First-principles data

We ran LDA on NiSi (F-43m) and found that its DOS near EF (about ±0.2 eV) is 0.487 states/eV per atom and its Fermi-surface average of vF is 8.347 10⁵ m/s. We ran PBEsol on rock-salt silver(I) bromide (Fm-3m) and found that its atomic volume is 22.8 Å³/atom. As measured, it has a volume of 24.04 Å³/atom (diffraction). When orthorhombic MgSiN2 (Pna21) (+2.4% biaxial strain in the (010) plane) is calculated with PBE+D3(BJ), the computed band gap is 3.96 eV. In the lab, unstrained MgSiN2 (wurtzite-type superstructure, orthorhombic, Pna21) shows a band gap of 5.6 eV (powder, X-ray absorption and emission spectroscopy). We ran PET-MAD-S 1.6 (machine-learned potential) on VBGe2 (R3m) and found that its elastic stiffness c11 is 184.1 GPa, its elastic stiffness c12 is 100.3 GPa, its elastic stiffness c13 is 84.38 GPa, its elastic stiffness c33 is 131.5 GPa and its elastic stiffness c44 is -865.3 GPa. When a 2D sheet of molybdenum(VI) oxide (biaxial strain ε∥ = +3%) is calculated with PBEsol, the average nearest-neighbor distance is 1.768 Å, the height difference Δz between the highest and lowest atoms is 6.081 Å, the distance from molybdenum to the closest atom in its first coordination shell is 1.674 Å and the first-shell Mo bond distance (max.) is 2.237 Å. When ordered Mg0.5Zn0.5Se (P3m1) is calculated with PBEsol, the mass per unit volume is 4.237 g/cm^3, the average nearest-neighbor distance is 2.475 Å, the unit cell dimension a is 4.086 Å, the c-axis lattice parameter is 6.712 Å and the mean Mg-site bond distance (CN = 4) is 2.542 Å. We ran rVV10 on TaMoSTe3 (P3m1) and found that its DOS near EF (about ±0.2 eV) is 0.681 states/eV per atom. When BaCdSb2 (I4/mmm) (-4.5% biaxial strain in the (001) plane, other dimensions held) is calculated with PBEsol, the average nearest-neighbor distance is 3.042 Å, the distance from barium to the closest atom in its first coordination shell is 3.369 Å and the first-shell Ba bond distance (max.) is 3.951 Å. When ScAlN2 (C2/m) is calculated with PBE, the computed smallest direct gap is 1.712 eV. When Co2GeWO7 (Cm) (on the lattice of Co2SnWO7) is calculated with PBE, the maximum site-projected spin moment is 2.577 Bohr magnetons. We ran MACE-MPA-0 (machine-learned potential) on ordered PdTe0.5Se1.5 (P2_1) (biaxially strained by +2.4% in the (010) plane) and found that its energy difference ΔE with respect to the unstrained lattice is 5.729 meV/atom and its avg. in-plane stress (+ = tension) is 1.717 GPa. When wurtzite Si0.5Ge0.5 (P6_3mc) is calculated with revPBE, the hole effective mass (harmonic mean over directions) is 0.172 m₀.